PET-OMAD-S+D3(BJ) (machine-learned potential) predicts that AlGa3B4N4Sb4 [P-6m2, no. 187] has a lowest optical phonon at the zone centre (negative if imaginary) of -282.4 cm⁻¹.
HSE06@PBE predicts that ordered Si0.875Ge0.125 [P-43m, no. 215] (+1.2% biaxial strain parallel to (001)) has a calculated smallest direct gap of 0.865 eV.
DFT (PBEsol) predicts that CrTiN2 [P4/mmm, no. 123] (+3.6% uniaxial strain parallel to [001]) has a density of states within about 0.2 eV of the Fermi level of 0.419 states/eV per atom, a mean Fermi velocity of 4.856 10⁵ m/s, a spin polarisation near the Fermi level of 5.93 %, a largest spin moment on one atom of 2.357 μB, an energy relative to the unstrained cell of 18.60 meV/atom and a uniaxial stress, positive in tension of 17.47 GPa.
DFT (PBE) gives NaNbWO6 [R3] (remark: doubtful) a hole mass (harmonic mean over directions) of 2.130 m_e.
DFT (PBE) gives ordered MnSi0.25Ge0.75 [R3, no. 146] (-3% biaxial strain parallel to (11-20)) (remark: doubtful: the run may have ended in a false, metastable or unconverged electronic or spin state) a density of 7.865 g/cm³, a mean distance to the nearest neighbour of 2.338 Å, a shortest distance from Ge to its first shell of neighbours of 2.336 Å, a longest distance from Ge to its first shell of neighbours of 2.935 Å and a strain normal to the (11-20) plane of 0.142 %.
DFT (PBE) gives B2NP [R3m, no. 160] (remark: doubtful: the gap is so narrow that the bands may be inverted) a mean electron mass of 0.41 m_e.
DFT (r2SCAN) predicts that GaN [P-6m2, no. 187] has a volume of 9.9 Å³/atom. When GaN (P63mc) is measured, the volume is 11.52 Å³/atom (diffraction).
DFT (PBEsol) predicts that MgZnGe2O6 [R3] (-2.4% uniaxial strain along [11-20]) has a calculated smallest direct gap of 3.096 eV.
DFT (PBEsol) predicts that CuInSnO4 [Pmc21, no. 26] (P = 5 GPa) has a volume of 11.5 Å³/atom.
rSCAN gives GaBP2 [P-6m2, no. 187] (remark: doubtful) a hole mass (harmonic mean over directions) of 0.639 m_e.
PBE+D4 predicts that Te-I (-2% biaxial strain parallel to (0001)) has an energy relative to the unstrained cell of 3.857 meV/atom and a mean in-plane stress, positive in tension of -0.997 GPa.
GLLB-SC gives a sheet of Bi2Sb4Se6Te3 a mean electron mass of 0.12 m_e.